Computed values

rhombohedral Ir4P4Te3S (space group R3, #146), +1.5% equibiaxial strain in (0001)
functional: MGGAC
calculated lowest direct band-gap energy E_dir: 1.998 eV

trigonal Ga3NPAs (space group P3m1, #156)
functional: HLE17
density of states within about 0.2 eV of the Fermi energy: 0.076 states/eV per atom

BaCaSn2O6 (space group Imm2)
functional: HSEsol+SOC
calculated energy gap: 3.23 eV

cubic SnSc3O (space group Pm-3m, #221)
functional: DFT (PBEsol)
Poisson's ratio (Voigt–Reuss–Hill average): 0.343
longitudinal sound speed in the polycrystalline material: 5.525 km/s
transverse acoustic velocity vT in polycrystalline form: 2.699 km/s
θD from elastic constants: 351.1 K

orthorhombic K3Br2Cl (space group Cmcm, #63)
functional: DFT-LDA
calculated lowest direct band-gap energy E_dir: 4.109 eV

trigonal CaBa2Se3 (space group P-3m1, #164)
functional: HSE06 hybrid DFT
average electron effective mass: 0.40 m_0

tetragonal Al4GaN2As3 (space group I-4m2, #119), fixed GaAl4N2P3 cell
functional: DFT (PBEsol)
lowest zone-centre optic mode frequency (negative when imaginary): 48.13 1/cm

rhombohedral Cd3SnSSe3 (space group R3m, #160), at p = 1.5 GPa
functional: DFT (PBEsol)
lowest zone-centre optic mode frequency (negative when imaginary): 53.16 1/cm

orthorhombic ZnCd3TeS3 (space group Pmm2, #25)
functional: MACE-MPA-0 (machine-learned potential)
bulk modulus: 48 GPa

RbYSTe (space group R3m)
functional: RPA@r2SCAN
E_f: -1.92 eV atom⁻¹

cubic Hg3MgSe4 (space group Pm-3m, #221)
functional: PET-OMat-S (machine-learned potential)
E_f: -0.31 eV atom⁻¹

tetragonal In2WTi5 (space group I4/mmm, #139)
functional: r2SCAN meta-GGA
E_f: -0.19 eV atom⁻¹

tetragonal Ru6NbTa (space group P4/mmm, #123)
functional: DFT (PBEsol)
electrical resistivity at 300 K: 13.0 μΩ·cm

tetragonal In4GeBi2S (space group I-42m, #121), fixed In4GeSb2S cell
functional: r2SCAN meta-GGA
lowest zone-centre optic mode frequency (negative when imaginary): 26.04 1/cm

Sn3Si4C3 (space group R3m), +3% biaxial strain in the (0001) plane, other dimensions held
functional: r2SCAN meta-GGA
mean biaxial stress (tension positive): 5.565 GPa

monoclinic Mg2BrI3 (space group Pm, #6), uniaxial [010] strain of +3%, laterally clamped
functional: HSE06+D3
average nearest-neighbor distance: 2.802 Å
minimum distance from Mg to its nearest neighbors: 2.688 Å
distance from Mg to its farthest first-shell neighbor: 2.943 Å

wurtzite zinc monoselenide, [11-20] axis strained uniaxially by +1%
functional: PBEsol+U
cell volume per atom: 22.6 Å3/atom
experiment: unstrained ZnSe (P63mc): volume 22.39 Å³/atom (diffraction)

monoclinic Tl2RbKO2 (space group Cm, #8), -2.4% (010) biaxial strain, out-of-plane dimension fixed
functional: DFT (PBEsol)
strain energy: 5.071 meV/atom
mean biaxial stress (tension positive): -1.500 GPa

monoclinic Pb3STeSe (space group C2/m, #12)
functional: DFT-LDA
E_f: -0.48 eV atom⁻¹

monoclinic CuYS2 (space group P2/m, #10)
functional: DFT (PBEsol)
transverse acoustic velocity vT in polycrystalline form: 2.853 km/s
θD from elastic constants: 351.1 K

rhombohedral Al2In3PSb4 (space group R3m, #160), +3% (0001) biaxial strain, out-of-plane dimension fixed
functional: r2SCAN meta-GGA
strain energy: 20.15 meV/atom
mean biaxial stress (tension positive): 3.252 GPa

monoclinic AlPO4 (aluminium orthophosphate) (space group P2_1, #4)
functional: HSE06 hybrid DFT
cell volume per atom: 16.0 Å3/atom
experiment: AlPO4 (P3121): volume 12.86 Å³/atom (diffraction)

trigonal Ta2N (tantalum heminitride) (space group P-31m, #162)
functional: rMS-RPBEl
density of states within about 0.2 eV of the Fermi energy: 0.325 states/eV per atom

SrZnSi (space group P63/mmc)
functional: PBEsol+SOC
density of states within about 0.2 eV of the Fermi energy: 0.245 states/eV per atom